Relaxed structures from a DFT study of W on Ge's site in GeTe (R3m)

They can include metastable forms and reference structures, such as a clean host or a free molecule. Learned potentials proposed many of the starting structures, and made any amorphous part.

A periodic cell (Ge24Te25W, charge -2), relaxed in HSE06 with forces of up to 0.12 eV/Å left:
50
Lattice="0 0 -10.8076 10.4285 6.0209 -3.6025 0 -12.0418 -3.6025" pbc="T T T"
Te 10.305 -3.787 -16.374
Ge 8.282 -4.885 -14.488
Ge 10.41 -1.149 -14.476
Ge 4.155 -4.773 -14.336
Te 8.649 4.994 -13.19
Te 8.311 -2.375 -13.024
Te 6.342 1.305 -12.971
Te 4.272 -2.355 -12.886
Te 4.26 -9.58 -12.756
Te 6.25 -6.013 -12.829
Te 2.14 -5.94 -12.844
Ge 10.342 -3.506 -11.066
Ge 3.184 0.187 -10.998
Ge 4.179 -7.292 -10.942
Ge 2.071 -3.714 -10.855
Ge 10.337 3.592 -10.885
Ge 6.246 -3.494 -10.788
Ge 8.371 -0.036 -10.732
Ge 6.213 3.586 -10.711
Te 2.118 -8.406 -9.345
Te 6.339 -8.38 -9.321
Te 0.033 -4.833 -9.347
Te 4.254 -4.74 -9.318
Te 10.399 6.005 -9.321
Te 8.738 -4.832 -9.173
Te 1.871 -1.218 -9.166
Te 6.353 -1.194 -9.241
Te 8.345 2.399 -9.225
Ge 2.135 -6.075 -7.277
Ge 6.296 -6.02 -7.285
Ge 4.21 -2.455 -7.273
Ge 8.247 -2.37 -7.253
Ge 6.203 1.245 -7.338
Ge 2.008 1.159 -7.243
Ge 8.464 4.888 -7.174
Te 4.299 -7.202 -5.766
Te 2.098 -3.653 -5.82
Te 0.097 -7.164 -5.68
Te 6.259 -3.573 -5.745
Te 4.207 0.017 -5.746
Te 8.452 0.031 -5.716
W 0.547 -11.725 -3.878
Ge 2.139 -1.336 -3.857
Ge 1.754 -9.377 -3.792
Ge 4.39 2.535 -3.8
Ge 6.235 -1.135 -3.677
Ge 8.363 2.441 -3.683
Ge 0.098 -4.891 -3.59
Te 1.962 1.132 -2.654
Te 0.185 -2.055 -1.966

A periodic cell (Ge24Te25W, charge +4), relaxed in HSE06 with forces of up to 0.18 eV/Å left:
50
Lattice="0 0 -10.8076 10.4285 6.0209 -3.6025 0 -12.0418 -3.6025" pbc="T T T"
Ge 8.348 -4.852 -14.405
Ge 10.419 -1.198 -14.391
Te 0.034 -9.826 -13.277
Te 8.595 4.957 -13.186
Te 2.1 -6.078 -12.971
Te 4.214 -2.444 -12.951
Te 6.313 1.223 -12.973
Te 6.306 -6.036 -12.919
Te 8.377 -2.435 -12.903
Ge 6.101 -3.567 -10.963
Ge 2.022 -3.677 -10.86
Ge 4.197 0.067 -10.873
Ge 4.136 -7.233 -10.804
Ge 10.419 -3.614 -10.825
Ge 8.284 0.001 -10.836
Ge 6.219 3.586 -10.844
Ge 10.403 3.627 -10.802
Te 1.937 -1.084 -9.676
Te 4.165 -4.79 -9.375
Te 6.22 -1.168 -9.367
Te 4.198 2.422 -9.354
Te 2.08 -8.466 -9.282
Te 0.017 -4.829 -9.326
Te 10.422 -1.153 -9.35
Te 8.357 2.454 -9.315
Te 10.424 6.012 -9.26
Te 8.462 -4.88 -9.19
Ge 10.396 1.05 -7.355
Ge 8.26 -2.439 -7.259
Ge 2.067 -6.009 -7.214
Ge 6.27 -6.003 -7.237
Ge 4.177 -2.428 -7.185
Ge 2.03 1.169 -7.173
Ge 6.235 1.175 -7.201
Ge 8.312 4.795 -7.236
Te 4.218 -7.192 -5.769
Te 8.368 -0.026 -5.773
Te 2.084 -3.573 -5.699
Te 6.261 -3.597 -5.721
Te 4.139 0.008 -5.681
Te 6.261 3.613 -5.707
W 0.049 -12.012 -4.046
Ge 2.16 -8.447 -3.67
Ge 4.299 2.476 -3.736
Ge 4.145 -4.872 -3.634
Ge 2.078 -1.218 -3.623
Ge 6.26 -1.23 -3.612
Ge 8.365 2.4 -3.638
Te 2.016 1.159 -2.077
Te 0.008 -2.281 -1.986

A periodic cell (Ge24Te25W, charge +3, net moment 1 μB), relaxed in DD-RSH-CAM:
50
Lattice="0 0 -10.8076 10.4285 6.0209 -3.6025 0 -12.0418 -3.6025" pbc="T T T"
Ge 8.34 -4.846 -14.432
Ge 10.409 -1.187 -14.397
Te 0.037 -9.771 -13.197
Te 8.537 4.92 -13.088
Te 6.308 1.232 -12.956
Te 2.099 -6.067 -12.95
Te 6.3 -6.035 -12.91
Te 4.206 -2.422 -12.941
Te 8.364 -2.423 -12.887
Ge 6.104 -3.573 -10.97
Ge 2.026 -3.666 -10.876
Ge 10.416 -3.628 -10.868
Ge 4.182 0.036 -10.892
Ge 8.3 0.005 -10.851
Ge 6.24 3.6 -10.867
Ge 4.136 -7.246 -10.822
Ge 10.403 3.619 -10.831
Te 1.98 -1.112 -9.606
Te 4.207 2.428 -9.362
Te 2.084 -8.457 -9.274
Te 0.016 -4.823 -9.312
Te 4.166 -4.796 -9.346
Te 6.228 -1.172 -9.346
Te 8.357 2.45 -9.309
Te 8.443 -4.856 -9.216
Ge 10.39 1.057 -7.361
Ge 6.28 -6.023 -7.255
Ge 8.28 -2.443 -7.269
Ge 8.323 4.8 -7.258
Ge 2.086 -6.019 -7.237
Ge 4.184 -2.44 -7.191
Ge 2.042 1.177 -7.207
Ge 6.222 1.181 -7.221
Te 4.225 -7.198 -5.755
Te 0.009 -7.191 -5.737
Te 2.089 -3.589 -5.687
Te 6.266 -3.6 -5.708
Te 0.002 -0.006 -5.678
Te 4.153 0.008 -5.676
Te 8.362 -0.023 -5.744
Te 6.261 3.614 -5.679
W 0.023 -12.025 -3.99
Ge 2.118 -8.444 -3.688
Ge 2.065 -1.218 -3.672
Ge 8.353 2.416 -3.66
Ge 4.294 2.472 -3.749
Ge 4.158 -4.863 -3.647
Ge 6.26 -1.209 -3.636
Te 2.015 1.154 -2.078
Te 0.025 -2.305 -2.017

A periodic cell (Ge24Te25W, charge +2, net moment 2 μB), relaxed in DD-RSH-CAM:
50
Lattice="0 0 -10.8076 10.4285 6.0209 -3.6025 0 -12.0418 -3.6025" pbc="T T T"
Ge 8.331 -4.847 -14.44
Ge 10.401 -1.178 -14.406
Te 0.041 -9.764 -13.157
Te 8.498 4.901 -13.064
Te 6.309 1.23 -12.952
Te 2.112 -6.054 -12.936
Te 6.297 -6.03 -12.905
Te 4.215 -2.404 -12.945
Te 8.369 -2.41 -12.902
Ge 6.104 -3.572 -10.954
Ge 2.031 -3.657 -10.863
Ge 10.409 -3.633 -10.88
Ge 4.173 0.009 -10.883
Ge 8.299 -0.008 -10.855
Ge 6.239 3.597 -10.859
Ge 4.139 -7.248 -10.848
Ge 10.399 3.611 -10.838
Te 1.993 -1.112 -9.558
Te 4.176 -4.79 -9.358
Te 2.103 -8.441 -9.297
Te 0.022 -4.813 -9.314
Te 6.248 -1.172 -9.333
Te 4.204 2.424 -9.347
Te 8.358 2.443 -9.3
Te 8.465 -4.839 -9.242
Ge 6.257 -6.036 -7.258
Ge 8.284 -2.442 -7.261
Ge 10.393 1.052 -7.347
Ge 8.315 4.799 -7.252
Ge 2.079 -6.012 -7.243
Ge 4.185 -2.452 -7.202
Ge 2.048 1.181 -7.222
Ge 6.225 1.185 -7.246
Te 8.375 -0.017 -5.755
Te 0.029 -7.193 -5.74
Te 4.222 -7.201 -5.747
Te 2.101 -3.592 -5.699
Te 6.277 -3.6 -5.71
Te 0.014 0.002 -5.69
Te 4.172 0.015 -5.698
Te 6.266 3.616 -5.695
Ge 2.097 -8.44 -3.679
Ge 4.143 -4.856 -3.652
Ge 2.06 -1.215 -3.679
Ge 4.243 2.444 -3.717
Ge 8.331 2.408 -3.657
Ge 6.263 -1.219 -3.641
Te 2.012 1.156 -2.093
Te 0.045 -2.294 -2.038
W 0.001 0.001 -0.349

A periodic cell (Ge24Te25W, charge +1, net moment 3 μB), relaxed in DD-RSH-CAM:
50
Lattice="0 0 -10.8076 10.4285 6.0209 -3.6025 0 -12.0418 -3.6025" pbc="T T T"
Ge 8.324 -4.853 -14.45
Ge 10.391 -1.169 -14.432
Te 0.041 -9.744 -13.117
Te 8.485 4.894 -13.051
Te 2.103 -6.055 -12.951
Te 6.3 1.224 -12.953
Te 6.272 -6.027 -12.925
Te 4.209 -2.41 -12.922
Te 8.363 -2.414 -12.919
Ge 2.066 -3.623 -10.862
Ge 6.136 -3.564 -10.905
Ge 10.405 -3.634 -10.872
Ge 4.172 0.002 -10.878
Ge 8.306 -0.006 -10.871
Ge 4.142 -7.259 -10.849
Ge 6.238 3.597 -10.839
Ge 10.389 3.609 -10.849
Te 2.01 -1.119 -9.517
Te 2.102 -8.438 -9.299
Te 8.446 -4.866 -9.269
Te 0.02 -4.814 -9.33
Te 4.182 -4.785 -9.328
Te 6.242 -1.179 -9.348
Te 4.206 2.426 -9.315
Te 8.348 2.422 -9.321
Ge 6.252 -6.03 -7.255
Ge 8.33 -2.429 -7.261
Ge 10.415 1.071 -7.302
Ge 8.334 4.808 -7.288
Ge 2.076 -6.012 -7.239
Ge 4.186 -2.466 -7.229
Ge 2.074 1.196 -7.237
Ge 6.218 1.192 -7.246
Te 0.02 -7.195 -5.72
Te 4.211 -7.204 -5.748
Te 2.093 -3.595 -5.716
Te 6.274 -3.601 -5.727
Te 0.013 0.002 -5.706
Te 4.173 0.013 -5.7
Te 8.382 -0.015 -5.726
Te 6.256 3.61 -5.71
Ge 2.091 -8.438 -3.675
Ge 4.149 -4.849 -3.667
Ge 2.06 -1.219 -3.669
Ge 4.249 2.447 -3.741
Ge 8.335 2.401 -3.655
Ge 6.261 -1.221 -3.637
Te 0.013 -2.297 -2.063
Te 2.001 1.149 -2.095
W 0.006 0.004 -0.32

A periodic cell (Ge24Te25W, net moment 2 μB), relaxed in DD-RSH-CAM:
50
Lattice="0 0 -10.8076 10.4285 6.0209 -3.6025 0 -12.0418 -3.6025" pbc="T T T"
Ge 8.333 -4.88 -14.461
Ge 10.403 -1.171 -14.43
Te 0.048 -9.75 -13.096
Te 8.452 4.874 -13.066
Te 2.106 -6.044 -12.961
Te 6.273 -6.029 -12.929
Te 4.217 -2.413 -12.924
Te 8.364 -2.425 -12.933
Te 6.283 1.206 -12.933
Ge 4.15 -7.258 -10.865
Ge 2.077 -3.607 -10.853
Ge 6.195 -3.607 -10.858
Ge 10.421 -3.6 -10.905
Ge 4.179 -0.001 -10.898
Ge 8.31 -0.003 -10.885
Ge 10.374 3.63 -10.859
Ge 6.251 3.604 -10.846
Te 2.01 -1.109 -9.494
Te 6.252 -1.181 -9.359
Te 2.108 -8.439 -9.298
Te 8.49 -4.871 -9.273
Te 0.013 -4.804 -9.34
Te 4.19 -4.792 -9.323
Te 4.216 2.432 -9.327
Te 8.348 2.421 -9.326
Ge 6.248 -6.073 -7.271
Ge 8.348 -2.428 -7.253
Ge 10.406 1.149 -7.252
Ge 2.094 1.207 -7.261
Ge 6.222 1.199 -7.264
Ge 8.324 4.801 -7.282
Ge 2.066 -6.014 -7.245
Ge 4.191 -2.453 -7.227
Te 0.022 -7.187 -5.72
Te 4.188 -7.212 -5.729
Te 2.086 -3.589 -5.729
Te 6.278 -3.612 -5.738
Te 0.029 0.011 -5.714
Te 4.176 0.018 -5.7
Te 8.38 -0.004 -5.721
Te 6.253 3.608 -5.708
W 10.398 6.003 -3.844
Ge 2.089 -8.426 -3.693
Ge 4.154 -4.848 -3.679
Ge 2.098 -1.222 -3.706
Ge 4.167 2.4 -3.67
Ge 8.297 2.422 -3.669
Ge 6.255 -1.23 -3.642
Te 0.033 -2.255 -2.068
Te 1.935 1.11 -2.08

A periodic cell (Ge24Te25W, net moment 4 μB), relaxed in DD-RSH-CAM:
50
Lattice="0 0 -10.8076 10.4285 6.0209 -3.6025 0 -12.0418 -3.6025" pbc="T T T"
Ge 8.333 -4.845 -14.468
Ge 10.395 -1.184 -14.463
Te 0.038 -9.714 -13.089
Te 8.478 4.89 -13.053
Te 2.109 -6.037 -12.96
Te 6.277 -6.023 -12.923
Te 4.22 -2.415 -12.898
Te 8.365 -2.408 -12.926
Te 6.295 1.218 -12.95
Ge 4.137 -7.263 -10.867
Ge 2.059 -3.628 -10.865
Ge 6.174 -3.596 -10.884
Ge 10.391 -3.605 -10.871
Ge 4.166 -0.015 -10.891
Ge 8.322 -0.009 -10.878
Ge 10.401 3.611 -10.865
Ge 6.238 3.597 -10.832
Te 2.036 -1.134 -9.492
Te 6.257 -1.181 -9.358
Te 2.098 -8.438 -9.303
Te 0.018 -4.82 -9.331
Te 4.171 -4.789 -9.331
Te 4.204 2.422 -9.313
Te 8.354 2.42 -9.319
Te 8.462 -4.865 -9.235
Ge 2.062 -6.027 -7.253
Ge 6.237 -6.029 -7.273
Ge 4.177 -2.454 -7.254
Ge 8.32 -2.431 -7.262
Ge 10.404 1.125 -7.279
Ge 2.069 1.19 -7.251
Ge 6.211 1.188 -7.265
Ge 8.336 4.807 -7.269
Te 0.023 -7.183 -5.69
Te 4.205 -7.208 -5.745
Te 2.099 -3.6 -5.721
Te 6.268 -3.602 -5.728
Te 0.019 0.007 -5.703
Te 4.173 0.008 -5.7
Te 8.37 -0.02 -5.73
Te 6.256 3.607 -5.716
Ge 2.073 -8.432 -3.685
Ge 4.157 -4.838 -3.672
Ge 2.073 -1.244 -3.668
Ge 4.218 2.43 -3.734
Ge 8.33 2.388 -3.672
Ge 6.245 -1.227 -3.65
Te 2.002 1.153 -2.098
Te 0.019 -2.282 -2.026
W 0.028 0.016 -0.298

A periodic cell (Ge24Te25W, charge -1, net moment 1 μB), relaxed in DD-RSH-CAM with forces of up to 0.13 eV/Å left:
50
Lattice="0 0 -10.8076 10.4285 6.0209 -3.6025 0 -12.0418 -3.6025" pbc="T T T"
Te 10.323 -3.784 -16.358
Ge 8.263 -4.895 -14.507
Ge 10.404 -1.161 -14.477
Ge 4.138 -4.793 -14.38
Te 8.688 5.014 -13.136
Te 8.325 -2.365 -12.982
Te 4.244 -2.338 -12.876
Te 6.355 1.294 -12.947
Te 4.239 -9.592 -12.786
Te 2.14 -5.958 -12.848
Te 6.268 -6.033 -12.808
Ge 10.344 -3.566 -11.081
Ge 3.272 0.194 -10.957
Ge 4.174 -7.262 -10.941
Ge 2.053 -3.754 -10.942
Ge 6.139 -3.486 -10.93
Ge 10.319 3.582 -10.904
Ge 2.017 -10.876 -10.846
Ge 8.346 -0.038 -10.775
Ge 6.205 3.581 -10.781
Te 2.149 -8.403 -9.308
Te 6.343 -8.377 -9.297
Te 0.048 -4.821 -9.335
Te 4.266 -4.741 -9.31
Te 10.399 6.004 -9.298
Te 6.339 -1.188 -9.244
Te 8.337 2.426 -9.203
Te 8.738 -4.796 -9.106
Te 1.88 -1.211 -9.15
Ge 2.126 -6.073 -7.275
Ge 6.298 -6.021 -7.295
Ge 4.197 -2.454 -7.274
Ge 8.204 -2.368 -7.341
Ge 6.23 1.227 -7.338
Ge 8.463 4.886 -7.176
Te 2.112 -3.645 -5.779
Te 0.097 -7.196 -5.671
Te 4.298 -7.186 -5.743
Te 6.278 -3.567 -5.732
Te 4.226 0.042 -5.709
Te 8.459 0.043 -5.708
Ge 2.085 -1.3 -3.876
W 0.522 -11.739 -3.84
Ge 4.394 2.536 -3.824
Ge 1.808 -9.299 -3.75
Ge 0.052 -4.981 -3.728
Ge 6.232 -1.142 -3.676
Ge 8.36 2.442 -3.693
Te 2.005 1.158 -2.587
Te 0.215 -2.075 -1.898

A periodic cell (Ge24Te25W, charge -2), relaxed in DD-RSH-CAM with forces of up to 0.12 eV/Å left:
50
Lattice="0 0 -10.8076 10.4285 6.0209 -3.6025 0 -12.0418 -3.6025" pbc="T T T"
Te 10.307 -3.804 -16.366
Ge 8.281 -4.888 -14.502
Ge 10.409 -1.151 -14.489
Ge 4.153 -4.774 -14.357
Te 8.668 5.002 -13.158
Te 8.308 -2.376 -13.006
Te 6.338 1.301 -12.957
Te 4.27 -2.356 -12.863
Te 4.25 -9.585 -12.766
Te 2.134 -5.958 -12.846
Te 6.253 -6.02 -12.814
Ge 10.342 -3.501 -11.078
Ge 4.184 -7.279 -10.954
Ge 3.202 0.191 -11.011
Ge 2.068 -3.717 -10.874
Ge 10.333 3.592 -10.899
Ge 6.257 -3.507 -10.813
Ge 8.369 -0.037 -10.753
Ge 6.215 3.587 -10.743
Te 2.122 -8.403 -9.324
Te 6.339 -8.379 -9.306
Te 0.031 -4.83 -9.332
Te 4.258 -4.747 -9.302
Te 10.402 6.006 -9.3
Te 8.733 -4.828 -9.15
Te 1.854 -1.209 -9.157
Te 6.335 -1.192 -9.245
Te 8.341 2.406 -9.211
Ge 6.216 1.242 -7.352
Ge 2.131 -6.08 -7.287
Ge 6.299 -6.026 -7.29
Ge 4.207 -2.455 -7.286
Ge 8.243 -2.372 -7.272
Ge 2.01 1.161 -7.247
Ge 8.462 4.885 -7.195
Te 4.295 -7.204 -5.753
Te 2.094 -3.654 -5.802
Te 0.094 -7.166 -5.657
Te 6.261 -3.575 -5.73
Te 4.211 0.02 -5.726
Te 8.448 0.038 -5.7
W 0.544 -11.724 -3.882
Ge 2.144 -1.34 -3.869
Ge 1.77 -9.36 -3.806
Ge 4.387 2.533 -3.817
Ge 6.229 -1.134 -3.689
Ge 8.356 2.444 -3.688
Ge 0.093 -4.874 -3.615
Te 1.979 1.142 -2.645
Te 0.186 -2.061 -1.942

A periodic cell (Ge24Te25W, charge +4), relaxed in DD-RSH-CAM:
50
Lattice="0 0 -10.8076 10.4285 6.0209 -3.6025 0 -12.0418 -3.6025" pbc="T T T"
Ge 8.347 -4.855 -14.421
Ge 10.42 -1.195 -14.402
Te 0.032 -9.813 -13.255
Te 8.582 4.949 -13.149
Te 2.098 -6.076 -12.955
Te 6.312 1.221 -12.957
Te 6.302 -6.037 -12.912
Te 4.209 -2.442 -12.94
Te 8.373 -2.437 -12.895
Ge 6.115 -3.575 -10.976
Ge 2.027 -3.672 -10.868
Ge 10.425 -3.613 -10.853
Ge 8.284 -0.003 -10.853
Ge 4.193 0.063 -10.885
Ge 6.212 3.582 -10.854
Ge 4.139 -7.23 -10.822
Ge 10.4 3.627 -10.818
Te 1.947 -1.093 -9.654
Te 4.171 -4.792 -9.357
Te 6.22 -1.172 -9.351
Te 2.083 -8.466 -9.274
Te 0.016 -4.826 -9.311
Te 10.421 -1.158 -9.339
Te 4.194 2.419 -9.338
Te 8.354 2.451 -9.308
Te 10.424 6.012 -9.256
Te 8.464 -4.872 -9.181
Ge 10.395 1.065 -7.369
Ge 8.267 -2.436 -7.267
Ge 8.318 4.799 -7.26
Ge 2.067 -6.014 -7.229
Ge 6.276 -6.01 -7.247
Ge 4.179 -2.428 -7.196
Ge 2.029 1.168 -7.193
Ge 6.239 1.176 -7.219
Te 4.216 -7.192 -5.753
Te 8.368 -0.019 -5.754
Te 2.08 -3.577 -5.691
Te 6.263 -3.599 -5.706
Te 4.141 0.011 -5.673
Te 6.267 3.617 -5.697
Ge 4.288 2.471 -3.751
Ge 2.155 -8.449 -3.682
Ge 4.141 -4.871 -3.65
Ge 2.081 -1.213 -3.651
Ge 6.257 -1.228 -3.627
Ge 8.362 2.409 -3.648
Te 2.013 1.157 -2.073
Te 0.015 -2.282 -1.976
W 0.046 0.027 -0.413
